Relaxed structures from a DFT study of Mg on Pb's site in PbZrO3 (Pbam)

They can include metastable forms and reference structures, such as a clean host or a free molecule. Learned potentials proposed many of the starting structures, and made any amorphous part.

A periodic cell (MgO48Pb15Zr16, charge -4), relaxed in r2SCAN with forces of up to 0.25 eV/Å left:
80
Lattice="-5.9157 0 8.2202 5.9157 0 8.2202 0 11.8259 0" pbc="T T T"
O 0.081 2.925 1.61
Zr -1.434 1.467 2.126
Zr 1.446 4.393 2.148
Zr -1.373 7.39 2.067
O 0.093 8.789 2.052
Zr 1.47 10.471 2.085
O 0.002 5.817 2.236
O 0.278 0.246 2.567
O -1.239 1.877 4.146
O 1.556 3.678 4.114
Pb -1.76 4.555 4.101
Pb 1.698 7.66 4.052
O -1.441 7.511 4.162
O 1.347 10.026 4.153
Pb -1.102 10.247 4.331
Mg 0.868 1.566 4.566
O 2.417 0.565 5.454
O 2.958 5.819 5.727
O -0.101 11.801 5.738
O -2.902 5.843 5.911
O -0.032 5.777 6.047
O 2.794 8.677 6.018
O -2.959 11.803 5.98
Zr 4.213 1.298 6.13
O -3.062 8.731 6.115
Zr -1.576 1.461 6.188
Zr 1.455 4.415 6.16
Zr -1.366 7.342 6.205
Zr 1.667 10.564 6.221
O 0.258 2.676 6.319
O 3.274 3.131 6.355
O -0.087 9.006 6.374
O -2.827 3.037 6.461
Pb 4.22 10.495 8.015
Pb -4.79 1.647 8.139
Pb 1.826 7.905 8.134
O -1.217 1.195 8.225
O 4.616 1.266 8.213
O 1.719 4.459 8.202
O -4.193 4.668 8.25
O -1.806 7.203 8.228
O 4.204 7.265 8.216
O -4.272 10.24 8.231
Pb -1.302 10.398 8.22
O 0.936 11.054 8.178
Pb 1.244 1.648 8.301
Pb 4.218 4.237 8.282
Pb -1.863 4.384 8.295
Pb -4.222 7.781 8.328
O -2.86 2.932 9.959
O -0.169 9.046 10.007
O 0.147 2.83 10.114
O 3.158 3.019 10.13
Zr 1.601 10.376 10.146
Zr -1.532 1.435 10.296
Zr 1.458 4.474 10.278
O 0.062 5.916 10.332
Zr -1.409 7.319 10.276
O -3.099 8.681 10.306
O 3.058 11.779 10.312
O -2.733 11.611 10.371
O 2.821 8.643 10.49
O 0.087 0.014 10.643
O -2.854 5.746 10.577
O 3.051 5.812 10.58
Pb -1.115 10.232 12.112
O -1.262 1.771 12.34
O 1.615 4.097 12.347
O -1.383 7.637 12.286
O 1.305 10.033 12.273
Pb 1.119 1.507 12.385
Pb 1.827 7.586 12.352
Pb -1.702 4.394 12.532
O 0.026 0.018 14.099
O -0.118 5.778 14.27
Zr -1.426 7.376 14.346
Zr 1.433 4.485 14.402
Zr 1.48 10.352 14.373
O -0.073 8.885 14.514
O 0.186 2.812 14.597

A periodic cell (MgO48Pb15Zr16, charge -3, atomic moments summing to 0.6 μB), relaxed in r2SCAN with forces of up to 0.12 eV/Å left:
80
Lattice="-5.9157 0 8.2202 5.9157 0 8.2202 0 11.8259 0" pbc="T T T"
O 0.134 2.86 1.699
Zr -1.402 7.396 1.997
Zr -1.44 1.429 2.111
Zr 1.435 4.383 2.119
O 0.014 8.811 2.096
O -0.01 5.83 2.326
O 0.107 0.021 2.41
Pb 1.694 7.513 3.919
O 1.594 3.742 4.138
Pb -1.792 4.486 4.105
O -1.661 7.713 4.133
O 1.405 9.968 4.115
Pb -1.062 10.314 4.095
O -1.121 1.809 4.155
Mg 0.902 1.855 4.625
O 2.308 0.769 5.471
O 2.925 5.896 5.734
O -2.994 5.911 5.799
O -0.144 11.68 5.925
O -0.053 5.807 6.008
Zr 1.77 10.644 6.043
O -3.01 0.072 6.06
Zr 4.193 1.344 6.116
Zr -1.546 1.456 6.201
Zr 1.454 4.441 6.216
Zr -1.4 7.353 6.173
Zr 4.441 7.364 6.175
Zr -4.374 10.356 6.154
O 0.244 2.762 6.349
O -2.78 3.091 6.412
O 3.263 3.193 6.396
O -3.084 8.728 6.425
O -0.066 8.864 6.422
O 2.842 8.766 6.532
Pb 4.323 10.446 7.904
Pb -1.026 10.339 8.017
Pb -4.788 1.538 8.125
O -1.178 1.224 8.226
O 4.672 1.238 8.202
O -4.18 4.737 8.247
O 1.761 4.668 8.24
O -1.781 7.017 8.239
O 4.282 6.964 8.213
Pb -4.14 7.553 8.244
Pb 1.628 7.647 8.181
O -4.554 10.494 8.207
O 1.346 10.659 8.163
Pb -1.78 4.337 8.289
Pb 4.228 4.271 8.284
Pb 1.226 1.507 8.448
O -0.029 8.88 9.882
O -2.811 3.001 9.996
O 2.805 8.69 9.999
O 0.12 2.913 10.055
O 3.136 3.032 10.131
O -3.135 8.657 10.095
Zr -4.386 10.416 10.233
Zr -1.547 1.415 10.296
Zr 1.425 4.463 10.306
Zr -1.395 7.399 10.292
Zr 1.544 10.379 10.329
O 3.065 11.782 10.336
O 0.207 0.154 10.403
O -2.81 11.693 10.411
O 0.006 5.915 10.477
O -2.938 5.821 10.669
O 2.986 5.886 10.689
O -1.235 1.728 12.325
Pb 1.86 7.449 12.322
O -1.69 7.768 12.321
O 1.726 10.039 12.316
O 1.608 4.065 12.355
Pb -1.774 4.423 12.447
Pb 1.129 1.516 12.459
Pb -1.373 10.294 12.539
O 0.044 0.026 14.096
O -0.075 5.85 14.175
Zr 1.407 4.466 14.407
O -0.173 9 14.39
O 0.196 2.794 14.569
